Computed values

| formula | symmetry | case | method | remark | result | experimental value |
|---|---|---|---|---|---|---|
| HfZrCO | #123 | - | PBE | - | lowest optical phonon at the zone centre (negative if imaginary) 157.2 cm⁻¹ | - |
| matlockite-type SrFCl | - | - | GLLB-SC | - | calculated smallest direct gap 9.973 eV | - |
| delafossite CuAlO2 | R-3m | - | PBEsol | - | density 5.124 g/cm³; mean distance to the nearest neighbour 1.869 Å; lattice constant a 2.851 Å; lattice constant c 16.93 Å; mean distance from the Al site to its 6 nearest neighbours 1.908 Å | density 5.06 g/cm³ (delafossite), a = 2.86 Å (delafossite, X-ray diffraction) |
| Ge3Si | P-4m2 | +4.5% uniaxial strain along [001] | PBEsol | - | elastic constant C44 60.01 GPa; energy relative to the unstrained cell 14.08 meV/atom; uniaxial stress, positive in tension 4.699 GPa; Poisson's ratio (Hill average) 0.195; longitudinal speed of sound in a polycrystal 5.466 km/s; transverse speed of sound in a polycrystal 3.363 km/s | - |
| BeCdSSe | #156 | under biaxial strain of -2.4% in the (0001) plane | PBEsol | doubtful | mean lattice thermal conductivity at 300 K 4.007 W/(m K); lattice thermal conductivity across the c axis at 300 K 4.524 W/(m K); mean lattice thermal conductivity at 300 K with a single isotope of each element 4.048 W/(m K) | - |
| titanium vanadium carbide TiVC2 | #123 | at the lattice parameters of TiNbC2 | PBEsol | - | resistivity times mean free path, ρλ (in the basal plane) 11.13 10⁻¹⁶ Ω m²; resistivity times mean free path, ρλ (along c) 8.647 10⁻¹⁶ Ω m² | - |
| Hf2TiC2N | #156 | - | PBEsol | - | lowest optical phonon at the zone centre (negative if imaginary) 117.2 cm⁻¹; resistivity from phonons at 300 K (in the basal plane) 13.26 μΩ cm; resistivity from phonons at 300 K (along c) 18.01 μΩ cm; electron-phonon coupling constant λ 0.332; electrons' mean free path at 300 K 10.24 nm | - |
| tin chloride SnCl4 | #139 | - | PBE+D3(BJ) | - | volume 27.0 Å³/atom | - |
| titanium molybdenum carbide TiMoC | #109 | - | PBEsol | - | phonon-limited resistivity at 300 K 74.0 μΩ cm | - |
| zincblende GaAs | - | uniaxial strain ε = -0.5% along [110] | PET-OMat-S (machine-learned potential) | - | energy relative to the unstrained cell 0.201 meV/atom; uniaxial stress, positive in tension -0.523 GPa | - |
| rutile SnO2 | - | under biaxial strain of +3% in the (001) plane | PET-OMat-S (machine-learned potential) | - | energy relative to the unstrained cell 17.04 meV/atom; mean in-plane stress, positive in tension 6.865 GPa | - |
| PtS | P42/mmc | at 7.5 GPa | PBEsol | - | volume 17.4 Å³/atom | PtS (P42/mmc) at ambient pressure: volume 18.36 Å³/atom (diffraction) |
| gamma-TiAl | - | - | vdW-DF-cx | - | volume 15.9 Å³/atom | - |
| CuMgPdSn | F-43m | - | LDA | - | bulk modulus 121 GPa | - |
| ordered Si0.5Sn0.5 | #187 | - | HSE06 | - | calculated band gap 0.71 eV | - |
| Na3OCl | Pm-3m | +0.5% biaxial strain in the (001) plane | r2SCAN | - | volume 17.9 Å³/atom | unstrained Na3OCl (Pm-3m): volume 18.18 Å³/atom (diffraction) |